r²SCAN+SOC gives WSrS4 (space group I4_1/a) a computed bandgap of 1.45 eV.
PET-MAD-S 1.6 (machine-learned potential) gives HfSiC2 (space group Pmn2_1) a Voigt–Reuss–Hill shear modulus of 142.2 GPa, a VRH Young's modulus of 347.2 GPa, a Poisson's ratio (Voigt–Reuss–Hill average) of 0.221, an isotropic aggregate VP of 6.898 km/s, a polycrystalline shear wave velocity of 4.128 km/s and a Debye temperature from elastic constants of 602.9 K.
mBJ predicts that TiSiC2 (space group P-4m2) (at 4.5 gigapascals) has a computed bandgap of 1.09 eV.
r²SCAN+D3(BJ)-ATM predicts that V5Ta2 (space group I4/mmm) has an E_form of 0.04 eV/atom.
DFT (PBEsol) gives RuTiLiP (space group F-43m) a reciprocal of the direction-averaged inverse hole effective mass of 0.797 m_e, a Voigt–Reuss–Hill shear modulus of 81.92 GPa, a VRH Young's modulus of 213.2 GPa, an elastic tensor component C11 of 242.6 GPa and an elastic tensor component C12 of 147.3 GPa.
r2SCAN meta-GGA gives BaO3 (space group Aea2) (at 10 gigapascals) a computed direct band gap of 3.484 eV.
HSE06 hybrid DFT predicts that NaLa2TaO6 (space group P21/c) (-0.8% biaxial strain in the (010) plane) has a computed bandgap of 5.70 eV.
DFT (PBEsol) predicts that PtIrSr2Ge6 (space group Amm2) has an isotropic aggregate VP of 4.307 km/s, a polycrystalline shear wave velocity of 2.334 km/s and a Debye temperature from elastic constants of 285.4 K.
rVV10 predicts that AuTeH (space group P-1) has a B0 of 21 GPa.
HSEsol gives D019 Co3W (space group P6_3/mmc) (uniaxial [0001] strain of -3%) (remark: doubtful) an elastic strain energy of 15.57 meV per atom and an axial stress under uniaxial loading (tensile positive) of -15.64 GPa.
PET-MAD-S 1.6 (machine-learned potential) predicts that Ba2BN2H (space group R-3m) has a Voigt–Reuss–Hill shear modulus of 9.98 GPa, a VRH Young's modulus of 27.09 GPa, an elastic tensor component C11 of 66.34 GPa, an elastic tensor component C12 of 28.81 GPa, an elastic tensor component C13 of 22.68 GPa and an elastic tensor component C33 of 30.40 GPa.
DFT-LDA predicts that ordered Ba0.8Sr0.2O (space group I4/m) (strained +2.25% in shear between [110] and [001]) has a computed direct band gap of 2.017 eV.
DFT (PBEsol) predicts that GaSnAgF6 (space group P312) (remark: without LO-TO splitting) has a highest Γ-point phonon frequency of 489 cm-1.
GAM predicts that chromium disilicide (CrSi2) (space group Fddd) (biaxially strained by +2% in the (001) plane) has a min. optical phonon freq. at Γ (imag. as negative) of 202.4 cm-1.
r2SCAN meta-GGA predicts that Hg4SnSe2Te3 (space group Cm) has a min. optical phonon freq. at Γ (imag. as negative) of -37.95 cm-1.
DFT (PBEsol) gives Co2LaB2 (space group I4/mmm) (at 12 gigapascals) a ρλ along the c-axis of 8.466 10⁻¹⁶ Ω m².
r2SCAN meta-GGA gives ordered K0.5Rb0.5IBr0.5Cl0.5 (space group P1) a me* of 0.92 m_e.
SevenNet-l3i5 (machine-learned potential) gives Au2PdLa (space group R3m) a min. optical phonon freq. at Γ (imag. as negative) of 29.85 cm-1.
DFT (PBEsol) gives calcium peroxide (CaO2) (space group Cmcm) a ρ_calc of 2.880 g cm⁻³, an average nearest-neighbor distance ⟨dNN⟩ of 1.777 angstrom, an a-axis lattice constant of 4.516 angstrom, a unit-cell parameter b of 8.113 angstrom, a c-axis lattice parameter of 4.538 angstrom and a ⟨dNN⟩ (Ca site, 8-fold coordination) of 2.379 angstrom. Experiment gives CaO2 (I4/mmm) a density of 3.23 g/cm³.
rVV10 gives Hf3SSeTe4 (space group P3m1) a N(E) within ~0.2 eV of EF of 0.214 states/eV per atom, a Voigt–Reuss–Hill shear modulus of 19.82 GPa, a VRH Young's modulus of 49.12 GPa, an elastic tensor component C11 of 86.66 GPa, an elastic tensor component C12 of 18.82 GPa and an elastic tensor component C13 of 12.47 GPa.
GW (G₀W₀@PBE) gives ZnCdMgTe3 (space group P1) a computed direct band gap of 2.409 eV.
vdW-DF3-opt1 gives ordered In0.6Al0.4As (space group R3m) (uniaxial [0001] strain of +3%) a volume per atom of 26.7 Å^3/atom.
HSE06 hybrid DFT gives calcium magnesium nitride (CaMg2N2) (space group P-3m1) (uniaxial [0001] strain of -0.75%) a computed direct band gap of 3.309 eV. As measured, unstrained CaMg2N2 (trigonal P-3m1) has a band gap of 3.2 eV (powder, 300 K, diffuse reflectance).
r2SCAN meta-GGA gives Al3CoMn2 (space group P4/mmm) an E_form of -0.39 eV/atom.